crystal, space group, system, measured, functional, remark, result
AgAuIn8, C222, -, -, LDA, doubtful, density of states within about 0.2 eV of the Fermi level 0.398 states/eV per atom
tetragonal In3P2Sb, "I4/mmm, tetragonal", -, -, r2SCAN, -, lattice constant a 4.060 Å; lattice constant c 17.03 Å; density 6.247 g/cm³; mean distance to the nearest neighbour 2.729 Å; shortest distance from Sb to its first shell of neighbours 2.871 Å; longest distance from Sb to its first shell of neighbours 3.003 Å
cubic Cr3Ir intermetallic, "Pm-3m, cubic", -, -, PBEsol, -, density of states within about 0.2 eV of the Fermi level 1.262 states/eV per atom; mean Fermi velocity 4.088 10⁵ m/s; shear modulus (Hill average) 118.6 GPa; Young's modulus (Hill average) 314.6 GPa; elastic constant C11 401.1 GPa; elastic constant C12 252.3 GPa
Zr2CoNiSi2, R-3m, -, -, r2SCAN+rVV10, -, volume 16.6 Å³ per atom
orthorhombic WV3CN2, "Imm2, orthorhombic", +1.2% biaxial strain in the (010) plane, -, PET-OMAD-S (machine-learned potential), -, volume 10.0 Å³ per atom
InAl4PAs4, R3m, -, -, PBEsol, -, energy of formation -0.39 eV per atom
tetragonal Ta2Mn3Al intermetallic, "P4/mmm, tetragonal", -, -, PET-OMat-S (machine-learned potential), -, energy of formation -0.27 eV per atom
monoclinic tantalum titanium selenide (TaTi2Se6), "C2/m, monoclinic", -1.2% biaxial strain in the (001) plane, -, r2SCAN+SOC, -, density of states within about 0.2 eV of the Fermi level 0.402 states/eV per atom
orthorhombic Pt3Zn7 intermetallic, "Amm2, orthorhombic", -, -, r2SCAN, -, calculated band gap 0.00 eV
rhombohedral ordered ZnSe0.5Te0.5, "R3m, rhombohedral", -, -, OFR2, -, volume 25.0 Å³ per atom
orpiment (arsenic trisulfide), -, -3.6% uniaxial strain along [001], -, r2SCAN+D3(BJ), -, mean electron mass 1.13 electron masses
BN, F-43m, +3.6% shear strain between [110] and [001], "BN (hexagonal (layered), P63/mmc): smallest direct gap 6.42 eV (film, 300 K, photocurrent excitation spectroscopy)", HSE06, -, calculated smallest direct gap 9.936 eV; median energy of the optical transitions 14.38 eV; energy relative to the unstrained cell 11.35 meV/atom; shear stress 17.36 GPa
tetragonal lanthanum platinum arsenide (LaPtAs), "I41md, tetragonal", -, -, MACE-MPA-0 (machine-learned potential), -, energy of formation -1.30 eV per atom
monoclinic LaCa2AsO6, "P21/c, monoclinic", -, -, MACE-MPA-0 (machine-learned potential), -, energy of formation -2.69 eV per atom
C40 titanium disilicide, -, +2% biaxial strain in the (10-10) plane, unstrained TiSi2 (Fddd): volume 14.14 Å³/atom (diffraction), HSE06, -, volume 14.4 Å³ per atom
tetragonal magnesium copper fluoride (MgCu2F12), "P-4m2, tetragonal", at 0.5 GPa, -, PBEsol+D3(BJ), -, calculated band gap 0.00 eV
MnCoLiAu6, Cm, -, -, r2SCAN+rVV10, -, net moment 0.73 μB per atom
orthorhombic AgCuCoSn intermetallic, "Pmmm, orthorhombic", -, -, r2SCAN, -, longest distance from Cu to its first shell of neighbours 2.906 Å
tetragonal ZnLiBN2, "I-4m2, tetragonal", -, -, r2SCAN, -, volume 12.0 Å³ per atom
NCl, P-1, -, -, RPA@r2SCAN, doubtful: it includes the strain energy of another functional's geometry, energy of formation -0.08 eV per atom
tetragonal YPd5Al4 intermetallic, "P4/mmm, tetragonal", -, -, HSE06, -, volume 15.5 Å³ per atom
monoclinic lead cadmium sulfide (PbCd3S4), "Cc, monoclinic", -, -, HSE06, -, energy of formation -0.62 eV per atom
monoclinic Cd6S2Se3Te, "Cm, monoclinic", -, -, r2SCAN, -, volume 28.7 Å³ per atom
monoclinic Ta2SnTe5Se, "Cm, monoclinic", -, -, optB86b-vdW, doubtful: it includes the strain energy of another functional's geometry, energy of formation -0.30 eV per atom